We ran PBE+D3(BJ) on a sheet of WS2 (two layers, turned 180°, S over W) and found that its cell parameter a is 3.157 angstrom, its mean nearest-neighbor separation is 2.409 angstrom, its distance between the outermost atomic planes is 9.236 angstrom and its centre-to-centre interlayer spacing is 6.085 angstrom.

We ran r2SCAN+D3(BJ) on a two-dimensional crystal of cobalt(IV) oxide (two stacked monolayers, same orientation, oxygen above deeper-lying oxygen) and found that its cell parameter a is 2.779 angstrom, its mean nearest-neighbor separation is 1.857 angstrom, its distance between the outermost atomic planes is 6.207 angstrom and its centre-to-centre interlayer spacing is 4.337 angstrom.

We ran rev-vdW-DF2 on a two-dimensional crystal of tungsten(IV) telluride (untwisted bilayer, Te facing a hollow of the other layer) and found that its cell parameter a is 3.550 angstrom, its mean nearest-neighbor separation is 2.742 angstrom, its distance between the outermost atomic planes is 10.76 angstrom and its centre-to-centre interlayer spacing is 7.114 angstrom.

We ran PBEsol on SnCsClI2 in Pmmm and found that its cell parameter a is 4.520 angstrom, its length of lattice vector b is 5.440 angstrom, its unit cell dimension c is 8.283 angstrom, its D_calc is 4.411 g/cm3, its mean nearest-neighbor separation is 3.163 angstrom and its average distance between I and its 2 nearest neighbours is 3.179 angstrom.

We ran PBEsol on gold in Fm-3m and found that its cell parameter a is 4.081 angstrom, its D_calc is 19.25 g/cm3, its mean nearest-neighbor separation is 2.885 angstrom and its average distance between Au and its 12 nearest neighbours is 2.885 angstrom. Experiment gives it a = 4.07 Å (cubic) and a density of 19.32 g/cm³ (fcc, 273 K).

When Ni3Sn2Bi2 in Cm is calculated with PBEsol, the cell parameter a is 12.43 angstrom, the length of lattice vector b is 4.108 angstrom, the unit cell dimension c is 5.376 angstrom, the D_calc is 10.41 g/cm3, the mean nearest-neighbor separation is 2.620 angstrom and the conventional-cell β is 105.1 °.

We ran PBE on CuBa2O2Te in P4/mmm and found that its cell parameter a is 4.149 angstrom, its unit cell dimension c is 7.990 angstrom, its D_calc is 6.011 g/cm3, its mean nearest-neighbor separation is 2.564 angstrom and its average distance between Ba and its 4 nearest neighbours is 2.752 angstrom.

When WZ gallium monoarsenide is calculated with PBEsol, the cell parameter a is 3.989 angstrom, the unit cell dimension c is 6.577 angstrom, the D_calc is 5.299 g/cm3, the mean nearest-neighbor separation is 2.448 angstrom and the average distance between Ga and its 4 nearest neighbours is 2.451 angstrom. In the lab, it shows a = 3.989, c = 6.564 Å (powder). In the lab, GaAs (zincblende, F-43m) shows a density of 5.32 g/cm³ (300 K).

When a two-dimensional crystal of GaInSeTe (double layer, interlayer rotation 180°, Se at the In top site) is calculated with PBE+D3(BJ), the cell parameter a is 4.037 angstrom, the mean nearest-neighbor separation is 2.638 angstrom, the distance between the outermost atomic planes is 13.67 angstrom and the centre-to-centre interlayer spacing is 8.420 angstrom.

We ran PBE+D3(BJ) on a sheet of PtSSe (two layers, turned 180°, Se over Pt) and found that its cell parameter a is 3.630 angstrom, its mean nearest-neighbor separation is 2.446 angstrom, its distance between the outermost atomic planes is 7.794 angstrom and its centre-to-centre interlayer spacing is 5.227 angstrom.

We ran PBEsol on ZnCdSeTe in P3m1 and found that its cell parameter a is 4.282 angstrom, its unit cell dimension c is 7.025 angstrom, its D_calc is 5.723 g/cm3, its mean nearest-neighbor separation is 2.536 angstrom and its average distance between Te and its 4 nearest neighbours is 2.667 angstrom.

When a two-dimensional crystal of molybdenum(IV) selenide (double layer, interlayer rotation 180°, Se at the Mo top site) is calculated with rev-vdW-DF2, the cell parameter a is 3.301 angstrom, the mean nearest-neighbor separation is 2.538 angstrom, the distance between the outermost atomic planes is 9.873 angstrom and the centre-to-centre interlayer spacing is 6.519 angstrom.

We ran PBEsol on SiGeO4 in F-43m and found that its cell parameter a is 7.684 angstrom, its D_calc is 2.412 g/cm3, its mean nearest-neighbor separation is 1.628 angstrom and its average distance between Ge and its 4 nearest neighbours is 1.716 angstrom.

When a two-dimensional crystal of indium(II) selenide (180°-twisted bilayer with Se in the hollow position) is calculated with PBE+D3(BJ), the cell parameter a is 4.034 angstrom, the mean nearest-neighbor separation is 2.663 angstrom, the distance between the outermost atomic planes is 13.64 angstrom and the centre-to-centre interlayer spacing is 8.258 angstrom.

We ran PBE+D3(BJ) on a two-dimensional crystal of TiZrBr2 (untwisted bilayer, Br facing a hollow of the other layer) and found that its cell parameter a is 3.339 angstrom, its mean nearest-neighbor separation is 2.686 angstrom, its distance between the outermost atomic planes is 15.41 angstrom and its centre-to-centre interlayer spacing is 9.348 angstrom.

When In2PSb in P-4m2 is calculated with PBE, the cell parameter a is 4.450 angstrom, the unit cell dimension c is 6.308 angstrom, the D_calc is 5.083 g/cm3, the mean nearest-neighbor separation is 2.685 angstrom and the average distance between Sb and its 4 nearest neighbours is 2.822 angstrom.

When a two-dimensional crystal of dibismuth tritelluride (parallel-stacked bilayer, Te on top of Bi) is calculated with PBE+D3(BJ), the cell parameter a is 4.342 angstrom, the mean nearest-neighbor separation is 3.090 angstrom, the distance between the outermost atomic planes is 18.08 angstrom and the centre-to-centre interlayer spacing is 10.51 angstrom.

When a two-dimensional crystal of BiScSe2Te (parallel-stacked bilayer, Te on top of Se) is calculated with PBE+D3(BJ), the cell parameter a is 4.036 angstrom, the mean nearest-neighbor separation is 2.829 angstrom, the distance between the outermost atomic planes is 17.31 angstrom and the centre-to-centre interlayer spacing is 10.46 angstrom.

We ran PBEsol on NbTaCN in Pm and found that its cell parameter a is 5.150 angstrom, its length of lattice vector b is 2.852 angstrom, its unit cell dimension c is 5.966 angstrom, its D_calc is 11.36 g/cm3, its mean nearest-neighbor separation is 2.222 angstrom and its conventional-cell β is 90.01 °.

When a two-dimensional crystal of GaInSe2 (bilayer, 180° twist, Se on top of Se) is calculated with PBE+D3(BJ), the cell parameter a is 3.885 angstrom, the mean nearest-neighbor separation is 2.570 angstrom, the distance between the outermost atomic planes is 13.98 angstrom and the centre-to-centre interlayer spacing is 8.853 angstrom.

When CsSnI2Br perovskite in P4/mmm is calculated with r2SCAN, the cell parameter a is 6.263 angstrom, the unit cell dimension c is 5.820 angstrom, the D_calc is 4.258 g/cm3, the mean nearest-neighbor separation is 3.272 angstrom and the average distance between I and its 2 nearest neighbours is 3.131 angstrom.

We ran PBE+D3(BJ) on a two-dimensional crystal of GaInSSe (untwisted bilayer, Se facing a hollow of the other layer) and found that its cell parameter a is 3.801 angstrom, its mean nearest-neighbor separation is 2.513 angstrom, its distance between the outermost atomic planes is 13.07 angstrom and its centre-to-centre interlayer spacing is 8.028 angstrom.

We ran PBE+D3(BJ) on a two-dimensional crystal of ScSbSe2Te (parallel-stacked bilayer, Te on top of Sb) and found that its cell parameter a is 3.985 angstrom, its mean nearest-neighbor separation is 2.803 angstrom, its distance between the outermost atomic planes is 16.61 angstrom and its centre-to-centre interlayer spacing is 9.824 angstrom.

When a two-dimensional crystal of cobalt ditelluride (bilayer, 180° twist, Te on top of Te) is calculated with rev-vdW-DF2, the cell parameter a is 3.737 angstrom, the mean nearest-neighbor separation is 2.532 angstrom, the distance between the outermost atomic planes is 8.725 angstrom and the centre-to-centre interlayer spacing is 6.012 angstrom.